Calculated properties

We ran rev-vdW-DF2 on Zr6FeTe2 (space group P-62m, No. 189) and found that its near-Fermi-level density of states (DOS, window half-width ≈ 0.2 eV) is 0.849 states/eV per atom. We ran LDA on CuBr2 (space group P21/c) and found that its near-Fermi-level density of states (DOS, window half-width ≈ 0.2 eV) is 0.658 states/eV per atom. When copper(II) oxide (CuO) (space group P42/mmc, No. 131) (under uniaxial strain of -1% in the [100] direction) is calculated with GGA-PBE, the near-Fermi-level density of states (DOS, window half-width ≈ 0.2 eV) is 0.565 states/eV per atom, the ⟨v_F⟩ is 2.911 10⁵ m/s, the total energy per atom referenced to zero strain is 0.716 meV/atom and the uniaxial tensile stress (negative in compression) is -1.522 GPa. When CuAl (space group Pm-3m, No. 221) is calculated with GGA-PBEsol, the near-Fermi-level density of states (DOS, window half-width ≈ 0.2 eV) is 0.323 states/eV per atom and the ⟨v_F⟩ is 8.950 10⁵ m/s. We ran rev-vdW-DF2 on CuSn3O4 (space group P4mm, No. 99) ((001) in-plane biaxial strain of +3%) and found that its near-Fermi-level density of states (DOS, window half-width ≈ 0.2 eV) is 0.258 states/eV per atom, its total energy per atom referenced to zero strain is 16.36 meV/atom and its average in-plane normal stress (+ tensile, − compressive) is 5.071 GPa. When MnP-type nickel monosilicide ((001) in-plane biaxial strain of +0.8%) is calculated with GGA-PBEsol, the near-Fermi-level density of states (DOS, window half-width ≈ 0.2 eV) is 0.258 states/eV per atom, the total energy per atom referenced to zero strain is 1.413 meV/atom and the average in-plane normal stress (+ tensile, − compressive) is 2.381 GPa. We ran GGA-PBE on In4SbBi3 (space group Amm2, No. 38) (under uniaxial strain of +1.6% in the [010] direction) and found that its near-Fermi-level density of states (DOS, window half-width ≈ 0.2 eV) is 0.304 states/eV per atom. When rock-salt chromium mononitride is calculated with GGA-PBE (remark: not the ground state), the near-Fermi-level density of states (DOS, window half-width ≈ 0.2 eV) is 1.222 states/eV per atom, the ⟨v_F⟩ is 2.335 10⁵ m/s, the near-E_F spin polarization is 63.95 % and the maximum spin magnetic moment on a single atom is 1.807 Bohr magnetons. When it is measured, the ordered moment is 2.4 μB (for Cr, in the orthorhombic phase below the Néel point, by neutron diffraction). When Ti2GeSi3 (space group C2) is calculated with r²SCAN, the near-Fermi-level density of states (DOS, window half-width ≈ 0.2 eV) is 0.346 states/eV per atom. We ran vdW-DF-cx on GeZn2PSb (space group P4mm, No. 99) (3 GPa) and found that its near-Fermi-level density of states (DOS, window half-width ≈ 0.2 eV) is 0.325 states/eV per atom. We ran PBE+D3(BJ) on NbReS2Se2 (space group P-6m2, No. 187) ((0001) in-plane biaxial strain of +3%) and found that its near-Fermi-level density of states (DOS, window half-width ≈ 0.2 eV) is 0.710 states/eV per atom, its total energy per atom referenced to zero strain is 23.14 meV/atom and its average in-plane normal stress (+ tensile, − compressive) is 6.280 GPa. We ran r²SCAN on Ga5PSb4 (space group P4/mmm, No. 123) (1.5 GPa) (remark: doubtful) and found that its near-Fermi-level density of states (DOS, window half-width ≈ 0.2 eV) is 0.435 states/eV per atom. We ran WC on MgReSbBi (space group I4/mmm, No. 139) (1 GPa) and found that its near-Fermi-level density of states (DOS, window half-width ≈ 0.2 eV) is 0.775 states/eV per atom. When SnSi6C3 (space group Cm, No. 8) (3 GPa) is calculated with r²SCAN, the near-Fermi-level density of states (DOS, window half-width ≈ 0.2 eV) is 0.192 states/eV per atom. We ran GGA-PBEsol on Ge3Si3C2 (space group P3m1) and found that its near-Fermi-level density of states (DOS, window half-width ≈ 0.2 eV) is 0.284 states/eV per atom. When Pd2GeSi (space group Pmc21, No. 26) (sheared by +1.8% between the [001] and [100] axes) is calculated with revPBE, the near-Fermi-level density of states (DOS, window half-width ≈ 0.2 eV) is 0.283 states/eV per atom. When δ2-molybdenum mononitride (sheared by +4.5% between the [1-100] and [11-20] axes) is calculated with SCAN, the near-Fermi-level density of states (DOS, window half-width ≈ 0.2 eV) is 0.453 states/eV per atom and the ⟨v_F⟩ is 7.273 10⁵ m/s. When ZrTiSi2 (space group Pmn21) (-3% uniaxial strain along [001], other dimensions held) is calculated with GGA-PBEsol, the near-Fermi-level density of states (DOS, window half-width ≈ 0.2 eV) is 0.271 states/eV per atom, the total energy per atom referenced to zero strain is 15.91 meV/atom and the uniaxial tensile stress (negative in compression) is -10.37 GPa. When K2TaNbS6 (space group P4/mmm) is calculated with GGA-PBE (remark: doubtful), the near-Fermi-level density of states (DOS, window half-width ≈ 0.2 eV) is 0.323 states/eV per atom. We ran GGA-PBE on L12 ScPt3 (space group Pm-3m, No. 221) and found that its near-Fermi-level density of states (DOS, window half-width ≈ 0.2 eV) is 0.710 states/eV per atom, its ⟨v_F⟩ is 3.816 10⁵ m/s, its polycrystalline shear modulus in the Voigt-Reuss-Hill approximation is 94.15 GPa, its E_VRH is 244.2 GPa, its second-order elastic constant C11 is 292.7 GPa and its second-order elastic constant C12 is 154.2 GPa. We ran r²SCAN on InGaP2 (space group R-3m, No. 166) and found that its near-Fermi-level density of states (DOS, window half-width ≈ 0.2 eV) is 0.502 states/eV per atom and its ⟨v_F⟩ is 6.941 10⁵ m/s. When IrPtSi2 (space group Pmc21) (+5.4% shear strain between [010] and [100]) is calculated with GGA-PBEsol, the near-Fermi-level density of states (DOS, window half-width ≈ 0.2 eV) is 0.151 states/eV per atom, the total energy per atom referenced to zero strain is 14.85 meV/atom and the shearing stress is 6.062 GPa. We ran SCAN on Ag5InSn2 (space group Pmm2, No. 25) and found that its near-Fermi-level density of states (DOS, window half-width ≈ 0.2 eV) is 0.255 states/eV per atom. When V3Mn3Ga2N2 (space group P-4m2, No. 115) ((110) in-plane biaxial strain of -1.5%) is calculated with GGA-PBEsol, the near-Fermi-level density of states (DOS, window half-width ≈ 0.2 eV) is 0.865 states/eV per atom, the near-E_F spin polarization is -3.82 % and the maximum spin magnetic moment on a single atom is 2.006 Bohr magnetons. When C15 Laves phase BaPd2 ((001) in-plane biaxial strain of +0.8%) is calculated with GGA-PBEsol (remark: doubtful), the near-Fermi-level density of states (DOS, window half-width ≈ 0.2 eV) is 0.231 states/eV per atom. When GeGa2Te4 (space group R-3m, No. 166) (ε = +3% along [0001], all other strain components zero) is calculated with GGA-PBE, the near-Fermi-level density of states (DOS, window half-width ≈ 0.2 eV) is 0.362 states/eV per atom. When PdAg2Cu3Sn2 (space group Pm, No. 6) is calculated with LDA+SOC, the near-Fermi-level density of states (DOS, window half-width ≈ 0.2 eV) is 0.317 states/eV per atom. We ran LAK on InSbS4 (space group Cmmm, No. 65) (remark: doubtful) and found that its near-Fermi-level density of states (DOS, window half-width ≈ 0.2 eV) is 0.119 states/eV per atom. When tantalum monophosphide (TaP) (space group P-6m2, No. 187) (with the lattice vectors of MoP) is calculated with LDA, the near-Fermi-level density of states (DOS, window half-width ≈ 0.2 eV) is 0.157 states/eV per atom and the ⟨v_F⟩ is 4.668 10⁵ m/s. We ran r²SCAN on MoPd2NiGe2 (space group P-4m2) (-2.4% biaxial strain in the (100) plane) (remark: doubtful: the cells may differ in a second way, such as a distortion that only some of them made, so their differences needn't come from the stated change) and found that its near-Fermi-level density of states (DOS, window half-width ≈ 0.2 eV) is 0.973 states/eV per atom and its total energy per atom referenced to zero strain is 7.045 meV/atom. We ran GGA-PBE on NbAs (space group Fm-3m) and found that its near-Fermi-level density of states (DOS, window half-width ≈ 0.2 eV) is 0.912 states/eV per atom. When W4Mo3 (space group C2/m, No. 12) (under uniaxial strain of -0.75% in the [001] direction) is calculated with GGA-PBEsol, the near-Fermi-level density of states (DOS, window half-width ≈ 0.2 eV) is 0.534 states/eV per atom, the total energy per atom referenced to zero strain is 0.902 meV/atom and the uniaxial tensile stress (negative in compression) is -2.485 GPa.